Formula	Space group	System	lab value	Theory	Remark	Result
SnHfGe2O7	C2	neutral Ge vacancy, 33-atom cell	-	HSE06	-	computed largest E_g near the Fermi energy 3.025 eV; computed energy gap between occupied and unoccupied states 3.025 eV
chalcopyrite CuGaS2	I-42d	Te substituting for S, 1 in 16	undoped CuGaS2 (I-42d): band gap 2.5 eV (10 K, free-exciton photoluminescence)	HSE06	-	computed largest E_g near the Fermi energy 2.013 eV; computed energy gap between occupied and unoccupied states 2.013 eV
CsYMnBr6 (cesium yttrium manganese bromide)	P312, #149	substitutional Ba impurity at the Cs site, 1/6 substitution	-	HSE06	-	computed largest E_g near the Fermi energy 4.543 eV; computed energy gap between occupied and unoccupied states 0.132 eV; cell spin magnetic moment 31 μ_B; largest atomic spin magnetic moment 4.687 μ_B
monoclinic NbO4Y	-	-	optical gap 4.3 eV (luminescence excitation spectrum)	r²SCAN+rVV10	-	computed largest E_g near the Fermi energy 4.109 eV; computed energy gap between occupied and unoccupied states 4.109 eV
KNa2YCl6 (potassium sodium yttrium chloride)	R3, #146	-	-	r²SCAN+D3(BJ)-ATM	-	computed largest E_g near the Fermi energy 5.942 eV; computed energy gap between occupied and unoccupied states 5.942 eV
rock-salt OSr	-	substitutional Ta impurity at the Sr site, 1/16 substitution	undoped OSr (Fm-3m): band gap 5.7 eV	DD-RSH-CAM	doubtful: the moment doesn't fit the electron count, so bands are partly filled on this k-mesh	computed largest E_g near the Fermi energy 4.848 eV; computed energy gap between occupied and unoccupied states 0.000 eV; cell spin magnetic moment 2.25 μ_B; largest atomic spin magnetic moment 1.139 μ_B
HfSnO4 (hafnium tin oxide)	Cmmm, #65	substitutional Bi impurity at the Sn site, 1/8 substitution	-	DD-RSH-CAM	doubtful	computed largest E_g near the Fermi energy 1.862 eV
HfTi2VO8	Cm	-	-	EV93	-	computed largest E_g near the Fermi energy 2.014 eV; computed energy gap between occupied and unoccupied states 0.423 eV
Ca4NiO6	R-3c	S substituting for O, 1 in 24	-	PBEsol	-	computed largest E_g near the Fermi energy 1.043 eV; computed energy gap between occupied and unoccupied states 1.043 eV
Li2HgSiSe4	I-42m	-	-	HSE06	-	computed largest E_g near the Fermi energy 2.217 eV; computed energy gap between occupied and unoccupied states 2.217 eV
InGa2AlP4 (indium gallium aluminum phosphide)	Amm2, #38	substitutional Sb impurity at the P site (site 6 of 6), 1/16 substitution	-	HSEsol	-	computed largest E_g near the Fermi energy 1.818 eV; computed energy gap between occupied and unoccupied states 1.818 eV
K2TiWN4 (potassium titanium tungsten nitride)	I-4, #82	-	-	HSE06	-	computed largest E_g near the Fermi energy 2.970 eV; computed energy gap between occupied and unoccupied states 2.970 eV
Cd3Zn3S4Se2	P1	-	-	HSE06	-	computed largest E_g near the Fermi energy 2.276 eV; computed energy gap between occupied and unoccupied states 2.276 eV
K2Li2RhO4	C2/m	Na substituting for Li, 12.5% Na	-	PBE0	doubtful	computed largest E_g near the Fermi energy 1.980 eV; computed energy gap between occupied and unoccupied states 1.980 eV
RbMnI3 (rubidium manganese iodide)	P63/mmc, #194	substitutional Cu impurity at the Mn site, 1/6 substitution	-	PBEsol	-	computed largest E_g near the Fermi energy 1.172 eV; computed energy gap between occupied and unoccupied states 0.000 eV
Li2Sn2Se3	P-1	-	-	r2SCAN	-	computed largest E_g near the Fermi energy 0.417 eV; computed energy gap between occupied and unoccupied states 0.417 eV